Calculated properties

crystal & space group & case & theory & result & experiment \\
\hline
TiNbBr$_{6}$ & #225 & at 1 GPa & MACE-MPA-0 (machine-learned potential) & cell volume per atom 34.7 Å^3/atom & - \\
CsMgF$_{3}$ & #221 & +3% uniaxial strain along [111] & WC & electron band mass 0.43 m0 & - \\
Ni & - & - & PBEsol & calculated density 9.408 g/cm³; average nearest-neighbor distance 2.447 Å; lattice constant a 3.460 Å; average Ni-site bond length (12 nearest neighbors) 2.447 Å & density = 8.9 g/cm³ (fibre), a = 3.52 Å (cubic, 300 K) \\
ordered W$_{0.5}$Mo$_{0.5}$N & #44 & -2% uniaxial strain along [100] & r2SCAN & cell volume per atom 10.1 Å^3/atom & - \\
LaLuO3 & P21/m & - & mBJ & computed band gap E$_{g}$ 4.75 eV & LaLuO3 (perovskite, Pnma): optical gap = 5.6 eV \\
Tl$_{3}$NbSe$_{4}$ & #217 & - & SevenNet-0 (machine-learned potential) & cell volume per atom 32.5 Å^3/atom & - \\
Al5InN6 & P31m & +3% biaxial strain in the (0001) plane & PET-OMAD-S (machine-learned potential) & strain energy 23.60 meV atom⁻¹; average in-plane stress (σ$_{xx}$ + σ$_{yy}$)/2 (tensile > 0) 10.64 GPa & - \\
Hf$_{2}$Au & #139 & -1.5% uniaxial strain along [100] & PBEsol & cell volume per atom 19.8 Å^3/atom & unstrained Hf2Au (I4/mmm): volume = 20.19 Å³/atom (diffraction) \\
Hg$_{5}$Zn$_{3}$S$_{4}$Se$_{4}$ & #8 & - & PET-MAD-S 1.6 (machine-learned potential) & formation enthalpy -0.46 eV atom⁻¹ & - \\
MoSi$_{2}$C$_{3}$ & #156 & - & TPSS & cell volume per atom 11.2 Å^3/atom & - \\
RbYAl$_{8}$ & #12 & +1% biaxial strain in the (010) plane & PET-OMat-S (machine-learned potential) & cell volume per atom 22.2 Å^3/atom & - \\
YSn2 & Cmce & - & PBEsol & formation enthalpy -0.55 eV atom⁻¹ & YSn2 (Cmcm): formation enthalpy = -194.5 kJ/mol, or -0.6721 eV/atom (direct isoperibol calorimetry) \\
SnGeO2 & P4/nmm & - & r2SCAN+rVV10 & electron band mass 0.26 m0 & - \\
ordered In$_{0.25}$Ga$_{0.75}$S & #156 & - & r2SCAN+rVV10 & cell volume per atom 22.7 Å^3/atom & - \\
NbTi3Si2Ge2 & Pmmm & +1.5% uniaxial strain along [001] & PBE & lattice constant a 3.611 Å; lattice constant b 4.578 Å; c-axis length 7.647 Å; calculated density 5.752 g/cm³; average nearest-neighbor distance 2.622 Å; minimum distance from Ge to its nearest neighbors 2.624 Å & - \\
CO$_{2}$ & #180 & at 3 GPa & LDA & electron band mass 1.14 m0 & - \\